Calculated properties

SrMg2Se3 in Immm, on the lattice of CaMg2Se3
functional: optB86b-vdW
calculated electronic band gap: 2.08 eV

MgAg3 in P63/mmc
functional: GGA-PBEsol
calculated electronic band gap: 0.00 eV

chalcopyrite magnesium silicon phosphide, at 1.5 GPa
functional: GLLB-SC
calculated electronic band gap: 2.37 eV
measured: MgSiP2 (chalcopyrite, I-42d) at ambient pressure: band gap = 2.03 eV

orthorhombic magnesium silicon nitride, +1.6% biaxial strain in the (001) plane
functional: M06-SX
calculated electronic band gap: 5.65 eV
measured: unstrained MgSiN2 (wurtzite-type superstructure, orthorhombic, Pna21): band gap = 5.6 eV (powder, X-ray absorption and emission spectroscopy)

Ta2ZrC3 in P4/nmm
functional: BLYP
calculated electronic band gap: 0.00 eV

Al3NP2 in P63mc, at 2.5 GPa
functional: HSE
calculated electronic band gap: 0.94 eV

TiNbSi2 in Immm, on the lattice of TiVSi2
functional: r²SCAN
calculated electronic band gap: 0.00 eV

Ca3Al2Te6 in R3, -3% biaxial strain in the (0001) plane, other dimensions held
functional: DD-RSH-CAM
calculated electronic band gap: 2.09 eV

Ti3NbIr2 in Cmmm
functional: WC
calculated electronic band gap: 0.00 eV

MoCl6 in P-31m, at 1 GPa
functional: PBE0
calculated electronic band gap: 2.57 eV

KPtO6I in P312, +1.5% biaxial strain in the (11-20) plane
functional: HSE
calculated electronic band gap: 3.83 eV

3R-niobium diselenide, +1% biaxial strain in the (0001) plane
functional: LDA
calculated electronic band gap: 0.00 eV
measured: unstrained NbSe2 (P63/mmc): band gap = 0 eV (a metal, no gap)

Sr3Ca5N4Se in Cm
functional: HSE
calculated electronic band gap: 0.73 eV

MgSnP2O8 in C2/m, -0.5% biaxial strain in the (100) plane
functional: mTASK
calculated electronic band gap: 5.09 eV

Ca3Pt4Zn in I4/mmm
functional: LDA
calculated electronic band gap: 0.00 eV

Cd3ZnSe4 in P-43m
functional: r²SCAN
calculated electronic band gap: 1.17 eV

Sr3ZnN2O in P4/mmm
functional: vdW-DF2
calculated electronic band gap: 0.71 eV

Pb2GeSiO8 in C2/m
functional: r²SCAN+rVV10
calculated electronic band gap: 0.42 eV

Pt2Pd3 in I4/mmm, +1% biaxial strain in the (110) plane
functional: HSE
calculated electronic band gap: 0.00 eV

RhAsSe in P213
functional: HSE
calculated electronic band gap: 1.56 eV

Na2CaSnSTe3 in Cm
functional: HSE
calculated electronic band gap: 1.88 eV

Ba4Se3Te in I4/mmm
functional: HSE
calculated electronic band gap: 2.65 eV

LaHSe2 in P21/m, on the lattice of LaHS2
functional: HSE
calculated electronic band gap: 2.42 eV

ZrTi3N4O2 in Cm
functional: GGA-PBEsol
calculated electronic band gap: 0.36 eV